Computed values

Task: estimate the DFT-r2SCAN result for Ba2AuInO4 (P4/mmm).
Answer: n-type DOS effective mass 0.58 mₑ, effective density of states in the conduction band at 300 K 1.1e+19 cm^-3, gap to the next-higher conduction band 2.01 eV, effective mass of holes 0.96 mₑ, mh* (DOS) 2.1 mₑ and valence band effective density of states Nv at 300 K 7.4e+19 cm^-3

Q: What does DFT-r2SCAN give for Rb2SbB3O8 (No. 14)?
A: The average volume per atom is 13.4 Å³ per atom.
Measurements on it find a volume of 13.16 Å³/atom (293 K, diffraction).

Q: What does DFT-r2SCAN give for Sc7Mg2 (No. 162)?
A: The average atomic basin volume of scandium from Bader analysis is 22.3 Å3 and the average atomic basin volume of magnesium from Bader analysis is 27.9 Å3.

Task: estimate the DFT-r2SCAN result for LaAuSi (P63/mmc).
Answer: average interband contribution to Im(ε) in the 800–2500 nm range 28

Q: What does DFT-r2SCAN give for Ca3IrN3 (Cmcm)?
A: The average interband contribution to Im(ε) in the 800–2500 nm range is 5.2.

Task: estimate the r2SCAN with spin–orbit coupling result for C2H8B2F6LiNO (No. 63).
Answer: magnitude of the valence-band spin splitting 0.00 meV, valence-band spin-splitting constant 0.00 eV Å, conduction-band spin splitting Δc 0.00 meV and spin-splitting coefficient α for conduction electrons 0.00 eV Å

Task: estimate the r2SCAN+U result for MnSc2TiO6 (No. 146).
Answer: shear modulus G 76.1 GPa, Young modulus 200 GPa, Poisson's ratio ν 0.31, D_calc 4.24 g/cm³, hydrostatic bulk modulus 175 GPa and universal anisotropy factor AU 0.26

Q: What does DFT-r2SCAN give for Sr2Al2Ge2P (No. 12)?
A: The Al–P nearest-neighbor distance is 2.36 Å, the Al–Ge nearest-neighbor distance is 2.57 Å and the Sr–P nearest-neighbor distance is 2.99 Å.

Task: estimate the DFT-r2SCAN result for the 119Sn Mössbauer spectrum of ScPdCuSn (No. 216).
Answer: isomeric shift of Sn referred to CaSnO3 or SnO2 1.39 mm/s and nuclear quadrupole splitting of Sn 0.00 mm/s

Q: What does DFT-r2SCAN give for MgIrGa5 (No. 123)?
A: The electronic density of states at the Fermi level N(EF) is 0.25 per eV per atom.

Task: estimate the r2SCAN+U+rVV10 result for TlCaTiCl6 (C2/c).
Answer: average electron effective mass 6.50 mₑ

Task: estimate the r2SCAN+rVV10 result for RbKSeS (No. 156).
Answer: average atomic basin volume of rubidium from Bader analysis 30.6 Å3, average atomic basin volume of potassium from Bader analysis 22.2 Å3, average atomic basin volume of selenium from Bader analysis 41.6 Å3 and average atomic basin volume of sulfur from Bader analysis 36.4 Å3

Q: What does r2SCAN+rVV10 give for ZnRu2(NH3)6Br7 (P21/m)?
A: The mean Bader charge on zinc atoms is 1.02 e, the mean Bader charge on ruthenium atoms is 1.01 e, the mean Bader charge on nitrogen atoms is -1.11 e, the mean Bader charge on hydrogen atoms is 0.43 e and the mean Bader charge on bromine atoms is -0.58 e.

Q: What does r2SCAN with spin–orbit coupling give for KAgCeBr6 (No. 163)?
A: The SOC-corrected r2SCAN band gap is 0.62 eV.

Q: What does r2SCAN+rVV10 give for Ba2AsN2 (No. 12)?
A: The largest sphere-integrated spin magnetisation is 0.13 Bohr magnetons.

Task: estimate the DFT-r2SCAN result for Pd3CuAl4 (R3).
Answer: average atomic basin volume of palladium from Bader analysis 22.9 Å3, average atomic basin volume of copper from Bader analysis 16.5 Å3 and average atomic basin volume of aluminum from Bader analysis 7.0 Å3

Task: estimate the DFT-r2SCAN result for NdNi2Si2 (No. 139).
Answer: intensity reflection coefficient at 450 nm 38 %, intensity reflection coefficient at 550 nm 32 %, intensity reflection coefficient at 633 nm 44 % and intensity reflection coefficient at 650 nm 46 %

Task: estimate the DFT-HSE06 result for C14H10Cl2Fe2O4Si (No. 15).
Answer: computed Eg 4.39 eV

Task: estimate the DFT-r2SCAN result for Sc2CuSi (No. 11).
Answer: elastic stiffness C46 -1.4 GPa

Q: What does DFT-r2SCAN give for Zr4IrAg (No. 123) (remark: metallic, and in good metals electrons carry most of the heat)?
A: The B/G is 2.72, the speed of longitudinal sound waves is 4.58 km/s, the shear sound velocity is 2.28 km/s, the mean acoustic wave velocity is 2.56 km/s, the characteristic Debye temperature Θ is 278 K and the minimum lattice contribution to the thermal conductivity is 0.68 W/mK.

Q: What does r2SCAN with spin–orbit coupling give for BaAg2SiS4 (No. 23)?
A: The magnitude of the valence-band spin splitting is 0.00 meV and the conduction-band spin splitting Δc is 0.00 meV.

Q: What does r2SCAN+rVV10 give for Rb5Te3 (No. 87)?
A: The mean Bader charge on rubidium atoms is 0.75 e and the mean Bader charge on tellurium atoms is -1.26 e.

Task: estimate the r2SCAN+U result for ZrVO4 (No. 88).
Answer: μ_0M_s 0.18 T

Q: What does DFT-HSE06 give for KErSe2 (No. 166) (remark: 4f levels left out)?
A: The computed smallest valence-to-conduction band separation at the same k-point is 3.70 eV.